MoSnSe4 (P-6m2), on the lattice of SnMoS4
functional: RPBE
D(E) averaged from about 0.2 eV below to about 0.2 eV above EF: 0.370 states/eV per atom

BaNiSnTe4 (I-4), +0.75% biaxial strain in the (001) plane
functional: PBE
unit-cell edge length a: 9.167 Å
lattice parameter c: 5.410 Å
density: 6.028 g/cm³
average distance from each atom to its closest neighbor: 2.760 Å
minimum first-shell coordination distance d_min of Ni: 2.571 Å
distance from Ni to its farthest first-shell neighbor: 2.705 Å

NiPtMnGe (F-43m)
functional: PBE
D(E) averaged from about 0.2 eV below to about 0.2 eV above EF: 0.582 states/eV per atom
average electron speed at the Fermi level: 4.818 10⁵ m/s
spin polarization P close to the Fermi level: -18.47 %
maximum atom-resolved spin moment: 3.557 μB

lithium metatitanate (C2/c), -2.4% biaxial strain in the (001) plane, other dimensions held
functional: optB88-vdW
remark: doubtful
hole conductivity effective mass (directional harmonic mean): 1.270 m_0

YKCs2F6 (Fm-3m)
functional: LDA
V/N: 19.3 Å³ per atom
lab value: volume 21.06 Å³/atom (diffraction)

hcp iridium
functional: PBE
transverse sound velocity vt of the polycrystalline aggregate: 2.571 km s⁻¹
Debye temperature ΘD from the average sound velocity: 350.7 K
lab value: Ir (Fm-3m): transverse speed of sound 3.29 km/s (polycrystal); Ir (cubic, Fm-3m): Debye temperature 420 K

Bi3Tl2Pt4Br3, 2D sheet, on the lattice of Pt4Tl2Bi3I3
functional: RPBE
remark: doubtful
ionisation energy: 4.77 eV

AuIn2Sb3 (P-3m1)
functional: r²SCAN
bulk modulus B: 53 GPa

lithiophilite (lithium manganese phosphate), +1.5% uniaxial strain along [001]
functional: PBEsol
remark: not the ground state
hole conductivity effective mass (directional harmonic mean): 3.050 m_0
maximum atom-resolved spin moment: 4.504 μB
total energy per atom referenced to zero strain: 0.877 meV per atom
uniaxial stress σ (positive in tension): 2.086 GPa
lab value: unstrained LiMnPO4 (olivine, Pnma): ordered moment 5.2 μB (for Mn, neutron diffraction)

trigonal tellurium (P3_121), +0.75% uniaxial strain along [11-20]
functional: PBE+D3(BJ)
total energy per atom referenced to zero strain: 0.183 meV per atom
uniaxial stress σ (positive in tension): 0.242 GPa

CaMgCl4 (P4/mmm)
functional: LDA
calculated electronic band gap: 3.04 eV

MoW2ZrN4 (P2/m), -3% biaxial strain in the (001) plane, other dimensions held
functional: PBEsol
average distance from each atom to its closest neighbor: 2.138 Å
minimum first-shell coordination distance d_min of Zr: 2.200 Å
distance from Zr to its farthest first-shell neighbor: 2.211 Å

Hf2Ag (I4/mmm)
functional: PET-MAD-S 1.6 (machine-learned potential)
V/N: 20.4 Å³ per atom

MgAl (Imma)
functional: PBEsol
remark: doubtful
energy relative to the ordered R-3m structure: -13.65 meV per atom

B2 AlSc, -1.5% biaxial strain in the (001) plane
functional: MACE-MPA-0 (machine-learned potential)
V/N: 19.3 Å³ per atom

Zr3TiO8 (Amm2)
functional: SevenNet-0 (machine-learned potential)
V/N: 11.4 Å³ per atom

FeCoO4, sheet, +2% biaxial strain in its plane
functional: PBEsol
average distance from each atom to its closest neighbor: 1.866 Å
thickness excluding van der Waals radii: 1.850 Å
distance from O to its farthest first-shell neighbor: 1.880 Å

SnRbCsF6 (P3m1)
functional: GLLB-SC
calculated electronic band gap: 9.51 eV

AuCuSi4Sn4 (C2)
functional: MACE-MPA-0 (machine-learned potential)
lowest zone-center optical phonon frequency (negative if imaginary): 17.31 cm-1

Re6ScGe6 (P6/mmm), on the lattice of ScMn6Ge6
functional: LDA
calculated electronic band gap: 0.00 eV

Ga2PAs (Pmn2_1), -1% biaxial strain in the (001) plane
functional: HSE06@PBE
calculated electronic band gap: 1.95 eV
lab value: unstrained Ga2PAs (alloy, F-43m): band gap 2.0 eV (300 K)

BiAlSc2O6 (R3), R3 order with 88% unlike pairs
functional: PBE
remark: doubtful: it includes the strain energy of another functional's geometry
energy per atom referenced to the R3-ordered phase with 100% unlike pairs: -12.01 meV per atom

InC (Fm-3m)
functional: optB88-vdW
remark: without LO-TO splitting
highest optical phonon frequency at Γ: 323 cm-1

Co6Rb2O7 (Pnnm)
functional: PBE+U
unit-cell edge length a: 10.90 Å
cell parameter along the b axis: 11.13 Å
lattice parameter c: 3.432 Å

TaC (P63/mmc)
functional: r²SCAN
D(E) averaged from about 0.2 eV below to about 0.2 eV above EF: 0.422 states/eV per atom

GeHf2N4 (Pm)
functional: PBE
remark: doubtful
CBM effective mass: 0.41 m_0

AlCo4AuS8 (F-43m), at 4 GPa
functional: PBE
unit-cell edge length a: 9.570 Å
density: 5.428 g/cm³
average distance from each atom to its closest neighbor: 2.242 Å
average Al-site bond length (4 nearest neighbors): 2.284 Å

lanthanum titanium trioxide (P3m1)
functional: PBE
E_form: -2.89 eV atom⁻¹

In4SbAs2P (P-42m), -3% biaxial strain in the (110) plane
functional: SevenNet-0 (machine-learned potential)
total energy per atom referenced to zero strain: 10.57 meV per atom
avg. in-plane stress (+ = tension): -1.861 GPa

NiAs-type scandium monotelluride, started as NiAs type
functional: r²SCAN
remark: doubtful: it includes the strain energy of another functional's geometry
E_form: -1.35 eV atom⁻¹

silver niobate (Fd-3m)
functional: PBE
remark: doubtful
hole conductivity effective mass (directional harmonic mean): 1.075 m_0

SnAl4O8 (C2/m), +1.5% biaxial strain in the (001) plane
functional: PBEsol
distance from Al to its farthest first-shell neighbor: 2.049 Å
(001) out-of-plane strain: -0.887 %